Simulation summary

When the calcium yttrium aluminum oxide CaYAlO4 (space group I4mm) is calculated with DFT-HSE06, the volume is 11.1 A^3/atom. As measured, YOCl (P4/nmm) has a volume of 16.75 Å³/atom (diffraction). We ran DFT-r2SCAN on YOCl (space group R-3m) and found that its volume is 19.9 A^3/atom. When hexagonal Pd2Ge (space group P-62m) is calculated with DFT-PBE, the volume is 15.4 A^3/atom. When HgPb2O2Cl2 (space group C2/m) is calculated with r2SCAN+rVV10, the volume is 21.5 A^3/atom. In the lab, HgTe (F-43m) shows a volume of 33.50 Å³/atom (diffraction). When the mercury telluride HgTe (space group C2/c) is calculated with DFT-r2SCAN, the volume is 33.1 A^3/atom. Experimentally, NaBe2(BO3)F2 (C2) has a volume of 10.66 Å³/atom (diffraction). We ran DFT-r2SCAN on NaBe2(BO3)F2 (space group R32) and found that its volume is 10.1 A^3/atom. When Dy3TiBi5 intermetallic (space group Pnma) is calculated with r2SCAN+rVV10, the volume is 29.9 A^3/atom. We ran r2SCAN+rVV10 on Pb4Br5Cl3 (space group Pm) and found that its volume is 27.9 A^3/atom.